compound & space group & case & method & remark & calculated minimum direct band gap [eV] & lab value \\
\hline
strontium telluride (SrTe) & P6$_3$/mmc & (10$\bar{1}$0) facet, film 8.0 angstroms in thickness & HISS+SOC & - & 2.956 & bulk SrTe (Fm-3m): smallest direct gap 3.6 eV (optical spectroscopy) \\
ZrOTe & P4/nmm & 2D sheet, 1-layer & DFT-LDA & - & 0.906 & - \\
Sr2BiI & R-3m & (11-20) surface, 4.9 Å film & DFT (PBEsol) & - & 1.092 & - \\
Na2ZrSe3 & C2/m & (010) surface, 17.9 Å film & mBEEF & - & 1.442 & - \\
Ga2Al2AsSb3 & Cm & (010) surface, 4.3 Å film & HSE06 hybrid DFT & - & 2.097 & - \\
GaMoO$_4$F & P4/nmm & - & r²SCAN+rVV10 & - & 3.500 & - \\
CaSn$_2$Te$_3$ & P$\bar{3}$m1 & (10$\bar{1}$0) facet, film 7.7 angstroms in thickness & TASK & - & 1.124 & - \\
In6P2As3Sb & P2/m & (110) surface, 3.4 Å film & DFT-LDA & doubtful: the gap is so narrow that the bands may be crossed or inverted & 0.139 & - \\